DFT results

Within r2SCAN, NbCo2Zn (space group Fm-3m) is found to have a B$_0$ of 179 GPa. Within r²SCAN+U+rVV10, CuCo$_3$Si$_4$O$_{10}$Cl$_3$ (space group Cm) (remark: the magnetic order is undecided) is found to have a max. atomic moment of 2.58 μB, a μ_0M_s of 0.37 T and an energy of the lowest non-ferromagnetic order relative to the ferromagnetic state of 0.0 meV per magnetic atom. BaCa$_2$H$_6$ (space group P$\bar{6}$2m) was studied in r2SCAN, where its ΔE$_f$ equals -0.6 eV atom⁻¹. CsScS$_2$ (space group P3$_1$21) was studied in r2SCAN, where its B$_0$ equals 29 GPa. In$_8$Al$_8$SbAs$_{15}$ (space group P222$_1$) was studied in r²SCAN+rVV10, where its shear elastic modulus equals 35 GPa and its modulus of elasticity equals 90 GPa. the (1 0 1) Zr$_3$O$_3$N$_2$ surface (space group C2/c) was studied in r2SCAN, where its IP equals 5.2 eV. TbIrSe3 (space group Cmcm) was studied in HSE06 (remark: 4f levels left out), where its theoretical direct gap E$_g$^dir equals 0.73 eV and its theoretical band gap including spin-orbit coupling equals 0.66 eV. Within r²SCAN+rVV10, the (5 1 0) Cs$_2$AuH$_2$ surface (space group Cmce) is found to have a γ$_{surf}$ of 0.2 J/m2. Within HSE06, In2Al2TeS5 (space group P31) is found to have a theoretical electronic band gap of 2.7 eV. Within r2SCAN, RbZn$_3$GaS$_5$ (space group P222$_1$) is found to have a ΔE$_f$ of -1.0 eV atom⁻¹. Sr$_3$SiO$_5$ (space group P4/ncc) was studied in a calculation of Ce³⁺'s light (r²SCAN+U ΔSCF and a learned potential's force constants), where its linewidth of each of the two Ce(III) emission sub-bands at 300 K equals 294 meV. Within r2SCAN, Ti$_2$AlC (space group R$\bar{3}$m) is found to have a density ρ of 4.04 g/cm^3, an E$_{compound}$ − E$_{competing}$ phases of 36 meV per atom, a crystal binding energy relative to isolated atoms of 5.90 eV atom⁻¹ and a DOS at the Fermi level of 0.34 per eV per atom. In experiments on Ti2AlC (P63/mmc), the density is 4.11 g/cm³ (theoretical density from lattice parameters). Within r2SCAN, the (1 0 0) ZrSn$_3$O$_8$ surface (space group P2/m) is found to have a γ$_{surf}$ of 1.4 J/m2. GaSi23 (space group Pm-3n) was studied in r2SCAN (remark: with most of the surface rearranged), where its elongation of the Wulff polyhedron equals 1, its flatness of the equilibrium crystal shape equals 1, its Wulff-averaged surface energy equals 1.05 J/m2, its E$_f$ of a 5 nm nanoparticle equals 0.310 eV atom⁻¹ and its sphericity Ψ of the equilibrium particle shape equals 0.97. Within r²SCAN+rVV10, CsSnI3 (space group P4/mbm) is found to have a mean atomic volume of 46 Å3/atom. Experiment gives CsSnI3 (Pnma) a volume of 43.59 Å³/atom (300 K, diffraction). the (2 1 0) Ag$_{16}$Mg$_7$SnGe$_8$Se$_{32}$ surface (space group P$\bar{4}$) was studied in r2SCAN, where its γ$_{surf}$ equals 0.4 J/m2.